First-principles data

1. NiAs-type NiPo: DFT-r2SCAN volume 20.2 Å³ per atom
2. ZnCd₃O₄ in #65, neutral oxygen-site vacancy (V_O) (next to 4 Cd and 2 Zn), 32 atoms per supercell: DFT-r2SCAN mean outward shift of the defect site's first shell of neighbours -0.021 Å, largest shift of a host atom 0.234 Å
3. NbTi₂Zr₃N₆ in #156: DFT-r2SCAN density of states within about 0.4 eV of the Fermi level 0.384 states/eV per atom
4. NiPt₂Zr₃ in #11: MACE-MPA-0 (machine-learned potential) formation energy -0.86 eV per atom
5. (112̄0)-oriented Al₄Ag₃ surface in #166, 5.9 Å thick film: DFT-r2SCAN (remark: doubtful: the cells may differ in a second way, such as a distortion that only some of them made, so their differences needn't come from the stated change) surface energy 0.91 J/m²
6. Zn₃AuSc₄ in #123, substitutional magnesium impurity at the zinc site (Mg_Zn) (site 3 of 3), 1 in every 12 substituted: WC density of states within about 0.4 eV of the Fermi level 0.838 states/eV per atom
7. CsPb2Cl5 in Immm, (100) surface, 10.8 Å film: DFT-HSE06 calculated band gap 4.22 eV; vs experimental value: CsPb2Cl5 (I4/mcm): optical gap = 4.27 eV (from a direct Tauc plot, at an unstated temperature, by optical absorption, on a thin single-crystal plate)
8. (100)-oriented CoTiGe surface in #62, 6.1 Å thick film: DFT (LDA) density of states within about 0.2 eV of the Fermi level 0.611 states/eV per atom